Calculated properties

rhombohedral Hf-Mn-Fe compound Hf2Mn3Fe (#166), neutral Mn_Fe, 24-atom supercell
functional: HSE
spin polarization near the Fermi level: -1.27 %
net spin magnetic moment per cell: 41.67 μ_B
largest local spin magnetic moment μ_spin: 3.513 μ_B

tetragonal Ta-Co-Ni-Al compound Ta2Co3Ni3Al4 (#139)
functional: GGA-PBEsol
heat of formation: -0.50 eV atom⁻¹

Zn2SnSiP4 (C2)
functional: HSE
cell volume per atom: 20.8 A^3/atom

wurtzite GaP (#186), Ta_Ga, 1 in every 18 substituted
functional: MS2
net spin magnetic moment per cell: 2 μ_B
largest local spin magnetic moment μ_spin: 1.033 μ_B

trigonal Ta-Mo compound Ta5Mo (#164), Mn_Mo, 1 in every 6 substituted
functional: r²SCAN
lattice parameter along the a axis: 4.623 Å
length of lattice vector c: 5.664 Å
⟨dNN⟩ (dopant site, 8-fold coordination): 2.772 Å
change in average atomic volume: -0.749 %

tetragonal Hf-Fe-In compound Hf2FeIn (110) (#123), slab thickness = 8.6 Å
functional: WC
electronic DOS in a window of about ±0.2 eV centered on the Fermi energy: 0.892 states/eV per atom

monoclinic calcium nickel oxide (Ca2Ni3O8) (#12)
functional: HSEsol
calculated Eg: 2.47 eV

trigonal cadmium zinc selenide (CdZn2Se3) (#157), (10-10) facet, slab thickness = 18.4 Å
functional: r²SCAN+D3(BJ)-ATM
ionization potential (IP): 5.86 eV

monoclinic strontium magnesium copper silicide (SrMgCu2Si2) (#12)
functional: AM05
electronic DOS in a window of about ±0.4 eV centered on the Fermi energy: 0.390 states/eV per atom

rhombohedral indium gallium zinc oxide (InGaZnO4) (#160), Cr_In, 1 in every 4 substituted
functional: r²SCAN+rVV10
calculated widest band gap in the vicinity of the Fermi level: 1.546 eV
calculated energy gap between occupied and unoccupied states: 1.546 eV
observed: undoped InGaZnO4 (R-3m): band gap 3.5 eV (single crystal)

monoclinic BiInSb2Te6 (#8), Br_Te (site 3 of 6), 1 in every 18 substituted
functional: optPBE-vdW
calculated energy gap between occupied and unoccupied states: 0.000 eV

La2Pd3TiGe4 (C222), Pt substituting for Pd (5-fold site), 1 in 9
functional: optB88-vdW
electronic DOS in a window of about ±0.4 eV centered on the Fermi energy: 0.514 states/eV per atom

tetragonal Mg-Hf compound Mg5Hf3 (110) (#123), slab thickness = 6.6 Å
functional: GGA-PBEsol
work function φ: 3.62 eV

cubic potassium hydride (KH) (#225)
functional: DFT-LDA
cell volume per atom: 20.4 A^3/atom
observed: volume 23.15 Å³/atom (diffraction)

hexagonal francium manganese bromide (FrMnBr3) (#194)
functional: r²SCAN+rVV10
remark: not the ground state
calculated widest band gap in the vicinity of the Fermi level: 2.172 eV
calculated energy gap between occupied and unoccupied states: 2.172 eV

monoclinic Hf2Se3TaTe3 (#8), neutral Ta_Hf (next to 2 Se and 4 Te), 27-atom supercell
functional: optB88-vdW
electronic DOS in a window of about ±0.4 eV centered on the Fermi energy: 0.405 states/eV per atom

orthorhombic MoSeTe (#44), nanosheet, 1 layer thick
functional: r²SCAN+rVV10
heat of formation: -0.44 eV atom⁻¹

orthorhombic Rh-Al-In compound RhAlIn2 (#62)
functional: GGA-PBEsol
remark: doubtful
cell parameter along the b axis: 8.270 Å
length of lattice vector c: 5.367 Å

monoclinic lead tin telluride (Pb5SnTe6) (#10), Se_Te (site 2 of 4), 1 in every 12 substituted
functional: r²SCAN
substitution energy E_sub: -0.23 eV

arsenopyrite-type IrN2, O_N (site 2 of 2), 1 in every 24 substituted
functional: HSE
remark: doubtful: it includes the strain energy of another functional's geometry
substitution energy E_sub: -0.09 eV

cubic Pd3S2Sb2 (#199), neutral Va_Sb, 28-atom supercell
functional: WC
electronic DOS in a window of about ±0.4 eV centered on the Fermi energy: 0.316 states/eV per atom

trigonal CI2Y2 (#164), nanosheet, layer count 2
functional: HSE12s+SOC
calculated lowest direct bandgap: 1.559 eV
hole effective mass mh* harmonically averaged over directions: 0.286 m_0

monoclinic Bi5S4SbTe5 (#8), nanosheet, 1 layer thick
functional: r²SCAN+D3(BJ)
energy of cleavage: 0.29 J m-2

orthorhombic iron palladium selenide (FePd2Se2) (#72)
functional: r²SCAN
electronic DOS in a window of about ±0.4 eV centered on the Fermi energy: 0.511 states/eV per atom
spin polarization near the Fermi level: -6.76 %
largest local spin magnetic moment μ_spin: 1.774 μ_B